Na₄SrCS [P6̄m2] by LAK (remark: doubtful: it includes the strain energy of another functional's geometry) → E_f 0.00 eV/atom
alpha-TiPd, +1.5% [010] uniaxial strain by PBE → volume per atom 15.8 A^3/atom [lab value: unstrained TiPd (Pm-3m): volume = 16.08 Å³/atom (diffraction)]
CsKSiF₆ [F4̄3m], [110] axis strained by +1.5%, remaining dimensions unchanged by PBEsol → calculated electronic band gap 7.09 eV
Pb₂SnTiO₆ [P4/mmm], pressure: 6 GPa by PBE (remark: doubtful) → electron effective mass m* 0.69 m_0
GaP, with the lattice vectors of InP by PBE → longitudinal sound velocity vl (polycrystalline) 4.423 km/s, transverse elastic wave velocity in the polycrystal 3.205 km/s, Debye temperature (elastic) 345.8 K [lab value: unstrained GaP (zincblende, F-43m): Debye temperature = 445 K]
MnSe₂ [Pa3̄], biaxially strained by +3% in the (001) plane, cell otherwise fixed by PBEsol (remark: not the ground state) → calculated electronic band gap 0.00 eV
rock-salt ZrC [Fm-3m], +3% uniaxial strain along [001] by PBE → volume per atom 13.3 A^3/atom [lab value: unstrained ZrC (Fm-3m): volume = 12.98 Å³/atom (298 K, diffraction)]
PtNi₃Si₈ [P4/mmm] by SevenNet-l3i5 (machine-learned potential) (remark: without LO-TO splitting) → top zone-centre optical mode 349 cm-1
SnBiSbSe₄ [R3m], -1% [0001] uniaxial strain by r2SCAN → volume per atom 27.2 A^3/atom
CuAu-type Ga₀.₅In₀.₅As by PBE → lowest Γ-point phonon frequency excluding acoustic modes (imaginary reported as negative) 59.65 cm-1
γ-TeO₂, +0.8% [100] uniaxial strain by HSE06@PBE → calculated lowest direct band-gap energy E_dir 4.369 eV [lab value: unstrained TeO2 (alpha-TeO2 (paratellurite), P41212): smallest direct gap = 3.79 eV (powder, diffuse reflectance spectroscopy)]
GeSb₂S₂Te₂ [Cm], pressure: 1 GPa by HSE06 (remark: doubtful: the gap is so narrow that the bands may be crossed or inverted) → calculated electronic band gap 0.07 eV